crystal & symmetry & theory & remark & ΔH$_f$ [eV/atom] & experiment \\
\hline
Be3Hg5S6Se2 & P3m1 & DFT (LDA) & - & -0.44 & - \\
La$_3$LuCo$_4$Si$_4$ & No. 107 & DFT (r2SCAN) & - & -0.65 & - \\
Cu$_2$SnGeTe$_4$ & No. 121 & DFT (PBEsol) & - & 0.00 & - \\
Pb$_2$ZnSnS$_4$ & No. 25 & SCAN+rVV10 & doubtful: it includes the strain energy of another functional's geometry & -0.52 & - \\
CaSr2Br6 & R-3m & SOGGA & doubtful: it includes the strain energy of another functional's geometry & -2.18 & - \\
Zr$_2$PtS$_4$Se$_2$ & No. 156 & MACE-MPA-0+D3(BJ) (machine-learned potential) & - & -1.17 & - \\
Pt$_3$S$_4$O$_2$ & No. 146 & DFT (LDA) & doubtful: it includes the strain energy of another functional's geometry & -0.56 & - \\
Ti$_4$S$_5$Te$_3$ & No. 156 & DFT (LDA) & doubtful: it includes the strain energy of another functional's geometry & -1.20 & - \\
RbK3Na4S4 & I4mm & DFT (PBEsol) & - & -1.09 & - \\
ScInBiO$_2$ & No. 107 & DFT (LDA) & doubtful: it includes the strain energy of another functional's geometry & -1.94 & - \\
MgWO$_4$ & No. 14 & DFT (PBEsol) & doubtful: two programs disagree under PBEsol & -2.40 & MgWO4 (P2/c): formation enthalpy = -1517 kJ/mol (298 K, Kubaschewski's thermochemical tables) \\
CuPt2Zn & I-4m2 & DFT (r2SCAN) & - & -0.30 & - \\
V3MoRu2 & P4/mmm & DFT (r2SCAN) & - & -0.29 & - \\
Mg$_2$HgZn$_5$S$_8$ & No. 156 & hybrid DFT (HSE06) & - & -1.01 & - \\
TiPTe & No. 71 & PET-OMat-S (machine-learned potential) & - & -0.70 & - \\
CaCdPH & No. 166 & RPA@r2SCAN & - & -0.64 & - \\